Calculated properties

formula, space group, case, functional, remark, result, observed
Ba2Gd3Al9, R3m, -, PBE+U, -, energy of formation -0.37 eV/atom, -
ZnS, P3m1, -, GGA-PBEsol, -, hole mass (harmonic mean over directions) 0.377 m_e, ZnS (phase not stated): hole mass = 0.58 m_e
RbCdSb, P4/nmm, -, vdW-DF-cx, -, volume 33.7 Å³/atom, -
Eu₃AsBr₃, I4₁32, -, PBE+U, -, largest spin moment on one atom 6.740 μB, -
CdMg4O5, I-4m2, -, PET-OMat-S (machine-learned potential), -, bulk modulus 109 GPa, -
WSSe, P3m1, -, PBE+D3(BJ), -, energy of formation -0.74 eV/atom, -
PdPtSi₂, P2₁/m, -, GGA-PBE, -, density of states within about 0.2 eV of the Fermi level 0.236 states/eV per atom, -
GeTe, -, atomically thin sheet, PW91, -, ionization energy 4.37 eV, -
Na₂H₈AsPO₁₀, Pm, at a pressure of 9 GPa, GGA-PBEsol, -, computed band gap 4.44 eV, -
CdK₂Se₂O₆, R3̄m, -, revPBE, -, computed smallest direct gap 4.222 eV, -
wurtzite MgTe, -, +3% biaxial strain parallel to (101̄0), GGA-PBE, -, static permittivity 8.3, "unstrained MgTe (β, wurtzite, P63mc): static permittivity = 6.1"
W2IrPt, Pmm2, -, LDA, -, computed band gap 0.00 eV, -
MnWCoNi, Fmmm, +1.5% biaxial strain in the (001) plane, optB86b-vdW, doubtful: it includes the strain energy of another functional's geometry, energy relative to the unstrained cell -8.910 meV/atom, -
rhombohedral YOF, -, -2.4% biaxial strain parallel to (0001), GGA-PBEsol, -, volume 12.5 Å³/atom, unstrained YOF (R-3m): volume = 13.10 Å³/atom (diffraction)
AlCu₃Ag₄, Pmm2, +2% biaxial strain parallel to (100), CHGNet 0.3.0 (machine-learned potential), -, volume 15.7 Å³/atom, -
GaSbSe₃, -, atomically thin sheet, GGA-PBE, doubtful, density of states within about 0.2 eV of the Fermi level 0.248 states/eV per atom, -
NbKO₃, Pm, -, GGA-PBEsol, -, lattice constant a 4.012 Å; lattice constant b 3.961 Å; lattice constant c 4.035 Å; density 4.661 g/cm³; mean distance to the nearest neighbour 2.075 Å; β of the conventional cell 90.17 °, "NbKO3 (Pm): a = 4.046 Å (nanostructure, 298 K, diffraction, on the paper's own axes); NbKO3 (orthorhombic, Amm2): density = 4.617 g/cm³"
WSO₆, P4/mmm, -, GGA-PBE, -, volume 12.4 Å³/atom, -
Al₃YO₆, R3, -, MACE-MPA-0 (machine-learned potential), -, bulk modulus 184 GPa, -
CdSiSe₂, P6̄m2, lattice fixed to that of CdSiS₂, rSCAN, -, density of states within about 0.2 eV of the Fermi level 0.280 states/eV per atom, -
VAgNaF₆, P1, -, PBE+U, -, volume 15.4 Å³/atom, -
TiZrHf₂O₈, I4̄2m, +1% uniaxial strain parallel to [110], r²SCAN, -, mean transverse strain -0.541 %, -
ZrNbO₄, P4̄m2, -, revPBE, -, computed band gap 0.00 eV, -
InAlPSb, Pmm2, -1% biaxial strain in the (001) plane, LDA (VWN), doubtful: the gap is so narrow that the bands may be crossed or inverted, computed band gap 0.08 eV, -